1. orthorhombic La2Fe4RhB4 (space group Fmmm): AM05 density of states within about 0.4 eV of the Fermi level 0.746 states/eV per atom, spin polarisation near the Fermi level -39.34 %, largest spin moment on one atom 1.205 μB
2. monoclinic C2H4O2SSe (space group Pc): HSE06+D3 calculated smallest direct gap 4.644 eV, hole mass (harmonic mean over directions) 1.675 m_e
3. Ni5Mn2Sb (space group I4/mmm): DFT (PBEsol) magnetic moment 0.00 μB per atom
4. LiCdBN2 (space group I-4m2): r2SCAN meta-GGA bulk modulus 82 GPa
5. monoclinic Hf4Pt3Co (space group Pm): r2SCAN+rVV10 volume 17.8 Å³ per atom
6. hexagonal Zr6MnSn2 (space group P-62m), at 6 GPa: PBEsol+DMFT largest lasting moment of a d shell in the paramagnet 0.375 μB, largest instantaneous moment of a d shell 2.007 μB, mass enhancement of the quasiparticles 1.077
7. tetragonal TaPd2Cu (space group I4/mmm): HSE06 hybrid DFT elastic constant C13 167.4 GPa, elastic constant C33 332.6 GPa, elastic constant C44 103.2 GPa, Poisson's ratio (Hill average) 0.340
8. YbHg2P2 (space group P-3m1): DFT (PBEsol) (remark: doubtful) formation energy -0.40 eV per atom
9. hexagonal Xe (space group P6_3/mmc): PBEsol+D3(BJ) electron effective mass 0.36 electron masses
10. MgAgAs-type ErNiSb, biaxially strained by +2% in the (110) plane: DFT (PBEsol) calculated band gap 0.00 eV
11. Ge2S3H2 (space group R-3), +1.5% biaxial strain in the (0001) plane: rev-vdW-DF2 calculated smallest direct gap 2.218 eV
12. tetragonal Cr2Rh5Pt (space group I4/mmm): PET-OMat-S (machine-learned potential) bulk modulus 216 GPa
13. rhombohedral AuRhO2 (space group R-3m): DFT (PBEsol) (remark: doubtful) mean electronic relative permittivity 15.71, long-wavelength refractive index (mean over directions) 3.964
14. trigonal SnPt4S7Se3 (space group P3m1): HSE06 hybrid DFT calculated smallest direct gap 1.475 eV
15. cubic TiRhCoCd (space group F-43m): r2SCAN meta-GGA calculated band gap 0.00 eV
16. VSe (space group Cmcm): PBEsol+SOC magnetic moment 0.00 μB per atom
17. orthorhombic InB4P2As3 (space group Imm2): r2SCAN meta-GGA volume 15.0 Å³ per atom
18. 1T-NbSe2, under uniaxial strain of +2.4% in the [11-20] direction, other dimensions fixed: N12-SX calculated band gap 0.00 eV; vs lab value: unstrained NbSe2 (P63/mmc): band gap 0 eV (a metal, no gap)
19. monoclinic Y6As2SbBi3 (space group C2/m): r2SCAN meta-GGA shortest distance from As to its first shell of neighbours 2.939 Å, longest distance from As to its first shell of neighbours 2.985 Å
20. CrMo7 (space group P4/mmm): PET-OMat-S (machine-learned potential) lowest optical phonon at the zone centre (negative if imaginary) 137.5 cm⁻¹
21. cubic MnAl (space group Pm-3m): CHGNet 0.3.0 (machine-learned potential) (remark: doubtful: the cell is unstable against strain in DFT) bulk modulus 95 GPa
22. zinc blende WN: MACE-MPA-0 (machine-learned potential) volume 11.9 Å³ per atom; vs lab value: WN (P-6m2): volume 10.23 Å³/atom (diffraction)
23. tetragonal LiRhSi2 (space group P4/nmm): r2SCAN meta-GGA volume 14.5 Å³ per atom
24. tetragonal Sr2RuPt3Si4 (space group P-4m2): PET-OMat-S (machine-learned potential) lowest optical phonon at the zone centre (negative if imaginary) 66.54 cm⁻¹
25. hexagonal WS2 (space group P-6m2), at 1.5 GPa: LDA+SOC volume 18.4 Å³ per atom; vs lab value: WS2 (R3m) at ambient pressure: volume 17.74 Å³/atom (diffraction)
26. Ti5WCo4 (space group P4/mmm), at 2.5 GPa: r2SCAN-L density of states within about 0.2 eV of the Fermi level 1.028 states/eV per atom
27. MnFeCo16 (space group C2/m): DFT (PBEsol) volume 10.6 Å³ per atom
28. orthorhombic ScGa (space group Pnma): r2SCAN-L volume 19.7 Å³ per atom; vs lab value: ScGa (Cmcm): volume 19.98 Å³/atom (diffraction)
29. trigonal Li2CdSTe (space group P3m1), biaxially strained by +4.5% in the (0001) plane: HSE06 hybrid DFT electron effective mass 0.17 electron masses
30. cubic K2PdF6 (space group Fm-3m): PET-MAD-S 1.6 (machine-learned potential) longitudinal speed of sound in a polycrystal 3.302 km/s, transverse speed of sound in a polycrystal 1.759 km/s, elastic Debye temperature 235.9 K
31. tetragonal XeF4 (space group I4/m), at 4 GPa: HSE06+D3(BJ) volume 13.7 Å³ per atom
32. Ag5Zn4 (space group I4/mmm): DFT (PBEsol) density of states within about 0.2 eV of the Fermi level 0.259 states/eV per atom